Calculated properties

InGaAlSb3 (space group P3m1) by HSE06 -> calculated energy band gap 0.16 eV
PbCdTe2 (space group R3m) by SevenNet-l3i5 (machine-learned potential) (remark: without LO-TO splitting) -> ω_max(Γ) 135 cm⁻¹
NiN6H12O4 (space group C2/m), +3.6% [010] uniaxial strain by r2SCAN+rVV10 -> maximum site-projected spin moment 1.572 Bohr magnetons, strain energy 0.627 meV/atom, uniaxial stress (+ tensile, − compressive) 1.025 GPa
LaVO2S (space group P4/mmm) by PET-OMat-S (machine-learned potential) -> bulk elastic modulus 125 GPa
Sc3InGa2N6 (space group C2/m), ordering with C2/m symmetry, 40% of pairs unlike by HSE06 (remark: doubtful: it includes the strain energy of another functional's geometry) -> configurational energy (C2 ordering taken as zero) -10.05 meV/atom
anti-ReO3 tricopper nitride, -1.2% [001] uniaxial strain by GGA-PBEsol -> mass per unit volume 6.311 g/cc, mean nearest-neighbor separation 1.884 Å, shortest N nearest-neighbour distance 1.870 Å, distance from nitrogen to the furthest atom in its first coordination sphere 1.897 Å, mean strain normal to the load axis 0.218 %; vs observed: unstrained Cu3N (D0_9, Pm-3m): density = 5.84 g/cm³
FeCoNi (space group I4mm), external pressure of 12 GPa by GGA-PBEsol -> total magnetic moment per atom 1.58 μ_B/atom; vs observed: Fe0.333Co0.333Ni0.333 (alloy, Fm-3m) at ambient pressure: saturation moment per atom = 1.702 μB (5 K, SQUID magnetometry)
RuVO4 (space group Cmmm), under biaxial strain of -1% in the (001) plane by GGA-PBEsol -> distance from vanadium to the furthest atom in its first coordination sphere 1.889 Å, out-of-plane strain normal to (001) 1.068 %
CdAl2GeO6 (space group R3), sheared by +2.25% between the [1-100] and [11-20] axes by GGA-PBE -> strain energy 1.554 meV/atom, shear stress τ 2.201 GPa
InBSi (space group P63/mmc) by optB88-vdW -> calculated energy band gap 0.00 eV
Al3As2Sb (space group Imm2) by GGA-PBEsol -> formation energy -0.31 eV/atom
Hg2SeTe (space group Pmmm) by GGA-PBE -> average DOS within approximately ±0.4 eV of the Fermi level 0.470 states/eV per atom
Ti5C2N3 (space group R-3m) by WC (remark: doubtful: it includes the strain energy of another functional's geometry) -> formation energy -1.57 eV/atom
HfTi2Ni3Sn3 (space group Imm2) by GGA-PBE -> hole conductivity effective mass (directional harmonic mean) 0.816 m0
indium monoarsenide (space group Pa-3) by r²SCAN (remark: without LO-TO splitting) -> ω_max(Γ) 215 cm⁻¹; vs observed: InAs (zincblende, F-43m): highest zone-centre phonon = 217.4 cm⁻¹ (300 K, polarized micro-Raman)
MgAg2SiS4 (space group I-42m) by optB88-vdW (remark: doubtful: it includes the strain energy of another functional's geometry) -> configurational energy (I-4 ordering taken as zero) 22.55 meV/atom
indium monoantimonide (space group C2/m) by LDA -> cell volume per atom 26.0 Å³ per atom; vs observed: InSb (F-43m): volume = 33.98 Å³/atom (diffraction)
ZnMnO2 (space group P4mm) by rev-vdW-DF2 -> cell volume per atom 11.9 Å³ per atom
Ni2CuPb (space group P3m1) by GGA-PBE -> cell volume per atom 14.4 Å³ per atom
MnNiSSe (space group Pmc21), uniaxial [100] strain of +1%, laterally clamped by LDA -> total magnetic moment per atom 0.76 μ_B/atom
V2FeO6, free-standing 2D crystal by GGA-PBEsol -> total magnetic moment per atom 0.50 μ_B/atom
antiperovskite La3AlN (space group Pm-3m) by GGA-PBEsol -> mass per unit volume 5.980 g/cc, mean nearest-neighbor separation 2.722 Å, unit cell dimension a 5.028 Å, mean bond length between the La site and its 2 nearest neighbours 2.514 Å; vs observed: a = 5.07 Å (cubic, nitrogen-deficient)
trigonal dititanium carbide (space group R-3m), under biaxial strain of -0.5% in the (10-10) plane by GGA-PBE -> calculated energy band gap 0.00 eV
Li2NiZrO4 (space group C2/m), -2.4% [010] uniaxial strain by GGA-PBE (remark: doubtful) -> conduction-band effective mass 2.50 m0
Si6CGe5 (space group P3m1), under biaxial strain of +1.5% in the (0001) plane by GGA-PBE -> average DOS within approximately ±0.4 eV of the Fermi level 0.080 states/eV per atom
Al4Te2SeS (space group P3m1) by r2SCAN+rVV10 -> calculated energy band gap 1.13 eV
Rb2Mg2SbBi (space group P4mm), -2% uniaxial strain along [001] by GGA-PBE -> strain energy 1.031 meV/atom, uniaxial stress (+ tensile, − compressive) -0.459 GPa
α-quartz silicon(IV) oxide (space group P3221) by rigid-ion Morse (force field) -> cell volume per atom 12.7 Å³ per atom; vs observed: volume = 12.56 Å³/atom (298 K, diffraction)
Co2Ni5Al7 (space group P2/m) by LDA -> formation energy -0.70 eV/atom
GaAl3As4 (space group Amm2) by PET-OMat-S+D3(BJ) (machine-learned potential) -> formation energy -0.38 eV/atom
Ti3SnO8 (space group C2/m), under biaxial strain of +2.4% in the (001) plane, other dimensions fixed by GGA-PBEsol -> calculated energy band gap 1.62 eV
AlB2-type HfB2 (space group P6/mmm) by MACE-MPA-0 (machine-learned potential) -> C44 267.8 GPa, νH 0.141, longitudinal acoustic velocity (polycrystalline average) 7.019 km/s, isotropic aggregate VS 4.537 km/s, elastic-constant Debye temperature TD 688.4 K; vs observed: Poisson's ratio = 0.12 (AlB2 type), Debye temperature = 499 K (calorimetric, low-temperature heat capacity)